First-principles data

Q: What does HSE06 give for La3LuSe6 in Pnnm, orthorhombic?
A: The calculated E_g is 1.06 eV.
As measured, it has a band gap of 1.26 eV (powder, diffuse reflectance).

Task: estimate the vdW-DF3-opt2 result for russellite bismuth tungstate.
Answer: V/N 13.7 A^3/atom
When Bi2WO6 (Pca21) is measured, the volume is 13.53 Å³/atom (296 K, diffraction).

Task: estimate the LDA result for SmBiW2O9 in Pnma, orthorhombic (remark: 4f levels left out).
Answer: calculated E_g 2.71 eV

Q: What does PBE0 give for K2AgIn3Se6 in C2/c, monoclinic?
A: The cell parameter a is 11.853 Å, the cell parameter along the b axis is 11.825 Å, the unit-cell parameter c is 21.468 Å and the ∠(a, c) is 98.22 deg.